First-principles data

alpha-CuGaO₂ was studied in r2SCAN, where its enthalpy of formation equals -1.51 eV per atom.
L11 PdAg (space group R-3m) was studied in optB88-vdW, where its enthalpy of formation equals -0.07 eV per atom.
Within LDA, SrMgSi (space group P4₂/mmc) is found to have an enthalpy of formation of -0.12 eV per atom.
Within HSE06, CaCuP (space group P6₃/mmc) is found to have an enthalpy of formation of -0.96 eV per atom.
Within PBEsol, MgScAgNi (space group F-43m) is found to have an enthalpy of formation of -0.26 eV per atom.
ZnSi₃ (space group P-6m2) was studied in LDA, where its enthalpy of formation equals 0.36 eV per atom.
KRb₃Sr₄Bi₃As (space group I4mm) was studied in PET-OMat-S (machine-learned potential), where its enthalpy of formation equals -0.68 eV per atom.
Within MACE-MPA-0 (machine-learned potential), TlAlS₂ (space group C2/c) (remark: doubtful: it relaxed to a cell whose proportions differ from the given one's by over 8%) is found to have an enthalpy of formation of -0.89 eV per atom.
Within r2SCAN, Cu₂PtIn (space group I4/mmm) is found to have an enthalpy of formation of -0.22 eV per atom.
MoW2N6 (space group C222) was studied in r2SCAN, where its enthalpy of formation equals -0.23 eV per atom.
Within SevenNet-0 (machine-learned potential), Mg₃PdGa₂Al₃ (space group P-62m) is found to have an enthalpy of formation of -0.32 eV per atom.
Ge₃La₂S₆ (space group R3m) was studied in HSE06 (remark: doubtful: it includes the strain energy of another functional's geometry), where its enthalpy of formation equals -0.96 eV per atom.
Within r2SCAN, TaNbCu₃Ag₃ (space group P4mm) is found to have an enthalpy of formation of 0.29 eV per atom.
Within PBEsol, PbGaAlS₄ (space group P4/nbm) is found to have an enthalpy of formation of -0.82 eV per atom.
Within HSE06, PtPdAl₂ (space group Fm-3m) (remark: doubtful: it includes the strain energy of another functional's geometry) is found to have an enthalpy of formation of -1.11 eV per atom.
In₂SiSTe₂ (space group P3m1) was studied in r2SCAN, where its enthalpy of formation equals -0.17 eV per atom.
Within r2SCAN+rVV10, TiPt₂In (space group Fm-3m) (remark: doubtful: it includes the strain energy of another functional's geometry) is found to have an enthalpy of formation of -0.75 eV per atom.
WIr₄Al₃ (space group P4/mmm) was studied in r2SCAN, where its enthalpy of formation equals -0.83 eV per atom.
Within PBEsol, AgInZrSe₃ (space group P2₁/m) is found to have an enthalpy of formation of -0.76 eV per atom.
Within PET-MAD-S 1.6 (machine-learned potential), SrLi2Al3 (space group P6/mmm) is found to have an enthalpy of formation of -0.20 eV per atom.
NbTiN2 (space group Pmc21) was studied in PBEsol, where its enthalpy of formation equals -1.44 eV per atom.
Within LDA, TlGaO₂Cl₂ (space group C2/c) is found to have an enthalpy of formation of -1.37 eV per atom.
Pb₂GeSi₂ (space group R-3m) was studied in PET-OMAD-S (machine-learned potential), where its enthalpy of formation equals 0.26 eV per atom.
Within HSE06, Si₅C₄Ge (space group Cm) is found to have an enthalpy of formation of 0.02 eV per atom.
Within r2SCAN+D3(BJ), MgZnSi₂P₄ (space group I-4) is found to have an enthalpy of formation of -0.45 eV per atom.
In6Te3SeS2 (space group P1) was studied in rVV10, where its enthalpy of formation equals -0.40 eV per atom.
Cs2CdSnBr6 (space group Fm-3m) was studied in PBEsol, where its enthalpy of formation equals -1.38 eV per atom.
AlB2-type ScB₂ (space group P6/mmm) was studied in RPA@r2SCAN, where its enthalpy of formation equals -0.88 eV per atom. As measured, it has a formation enthalpy of -307 kJ/mol (298 K, solute-solvent drop calorimetry).
Ba₄SnSiSe₈ (space group Pm) was studied in MACE-MPA-0 (machine-learned potential), where its enthalpy of formation equals -1.41 eV per atom.
Within PBEsol+D3, CdZn₅S₅Se (space group P3m1) (remark: doubtful: it includes the strain energy of another functional's geometry) is found to have an enthalpy of formation of -0.82 eV per atom.
Within optPBE-vdW, TiGaSi (space group Cmcm) is found to have an enthalpy of formation of -0.44 eV per atom.
Cu₂GaAlSe₄ (space group I-4) was studied in PET-OMAD-S+D3(BJ) (machine-learned potential), where its enthalpy of formation equals -0.46 eV per atom.